Simulation summary

Formula & Space group & Case & Theory & Remark & Result & measured \\
\hline
RuFe3Al4 & P4/mmm & - & PBEsol & - & elastic stiffness coefficient c$_{13}$ 151.4 GPa; elastic stiffness coefficient c$_{33}$ 293.0 GPa; elastic stiffness coefficient c$_{44}$ 143.5 GPa; largest atomic spin magnetic moment 0.785 μB; Poisson's ratio (Hill) 0.262; polycrystalline longitudinal elastic wave velocity v$_{l}$ 7.171 km s⁻¹ & - \\
TlScK$_{2}$Cl$_{6}$ & R3, #146 & R3 configuration, 80% heteroatomic pairs & PBEsol & - & mean atomic volume 30.4 Å^3/atom & - \\
C18H12CuS12 & P-1 & +0.75% biaxial strain in the (010) plane & rVV10 & - & DOS near E$_{F}$ (about ±0.4 eV) 0.141 states/eV per atom; strain energy 0.141 meV/atom; average in-plane normal stress (+ tensile, − compressive) 0.248 GPa & - \\
SnGe$_{4}$SiN$_{8}$ & Pm, #6 & +1.8% [100]/[010] shear strain & MACE-MPA-0+D3(BJ) (machine-learned potential) & - & strain energy 0.560 meV/atom; σ$_{shear}$ 0.777 GPa & - \\
scandium oxide & C2/m, #12 & +3.6% [001]/[010] shear strain & r²SCAN & - & harmonic average of the effective mass of holes over crystal directions 2.489 m0; strain energy 3.428 meV/atom; σ$_{shear}$ 2.498 GPa & - \\
Ir$_{2}$MoTiY & I$\bar{4}$m2, #119 & - & LAK & - & DOS near E$_{F}$ (about ±0.2 eV) 0.639 states/eV per atom & - \\
CaBaNH & P6$_{3}$mc, #186 & uniaxial strain ∥ [0001]: +2.4%, transverse dimensions constant & HSE06 & doubtful: two programs disagree under PBEsol & longest center-to-vertex distance in the Ba coordination polyhedron 2.708 Å & - \\
C54 TiGe2 & Fddd & +1% uniaxial strain along [100] & r²SCAN+rVV10 & - & mean atomic volume 15.8 Å^3/atom & unstrained TiGe2 (Fddd): volume = 15.97 Å³/atom (diffraction) \\
platinum disulfide & R$\bar{3}$m, #166 & - & rev-vdW-DF2 & - & mean atomic volume 22.1 Å^3/atom & PtS2 (P-3m1): volume = 18.26 Å³/atom (diffraction) \\
SnHfZrSe$_{6}$ & P3m1, #156 & lattice fixed to that of ZrTiSnSe$_{6}$ & HSE12 & - & calculated minimum direct band gap 1.741 eV & - \\
SnInAg & P4mm, #99 & at 4 GPa & SCAN & - & DOS near E$_{F}$ (about ±0.2 eV) 0.384 states/eV per atom & - \\
UIr2Si2 & P4/nmm & - & MACE-MPA-0 (machine-learned potential) & not the ground state & mean atomic volume 16.8 Å^3/atom & volume = 16.25 Å³/atom (diffraction) \\